Within HSE06@PBE, ordered LuTa0.5Nb0.5O4 (Immm) is found to have a computed Eg (direct) of 4.445 eV.

Within DFT-PBEsol, the scandium lead tantalum sulfide ScPb2TaS6 (Fm-3m) (remark: doubtful: the gap is so narrow that the bands may be crossed or inverted) is found to have a computed Eg (direct) of 0.044 eV.

GaAlBN3 (P3m1) was studied in HSEsol, where its computed Eg (direct) equals 4.483 eV.

Within DFT-PBEsol, Zn6S4SeTe (P3m1) is found to have a computed Eg (direct) of 0.182 eV.

aluminum niobate (P-4m2) (at 10 GPa) was studied in GW (G0W0@PBEsol), where its computed Eg (direct) equals 3.712 eV.

Within PBE+D3, ordered In0.5Al0.5Sb (I-42d) ((001) biaxial strain, ε∥ = +3%, ε⊥ = 0) (remark: doubtful: the gap is so narrow that the bands may be crossed or inverted) is found to have a computed Eg (direct) of 0.100 eV.

luzonite Al0.25Ga0.75As was studied in mBJ, where its computed Eg (direct) equals 1.723 eV. As measured, Al0.25Ga0.75As (alloy, F-43m) has a band gap of 1.81 eV (film, 300 K, direct, reflectivity).

An atomically thin sheet of NbSeI2 was studied in DFT-PBE, where its computed Eg (direct) equals 0.662 eV.

Within HSE06@PBE, SnGeO2 (P4/nmm) (+1.5% biaxial strain in the (001) plane) is found to have a computed Eg (direct) of 2.593 eV.

the tin hafnium sulfide SnHfS3 (Pnma) (-3% strain along [010], no Poisson relaxation) was studied in RPBE, where its computed Eg (direct) equals 0.802 eV.

Within GW (G0W0@PBE), gallium nitride (biaxially strained by -0.75% in the (0001) plane) is found to have a computed Eg (direct) of 2.970 eV. In the lab, unstrained GaN (wurtzite, P63mc) shows a band gap of 3.4 eV (optical).

ordered Sn0.25Ge0.25Si0.5O2 (Pm) (biaxially strained by -2.25% in the (100) plane) was studied in DFT-PBEsol, where its computed Eg (direct) equals 2.597 eV.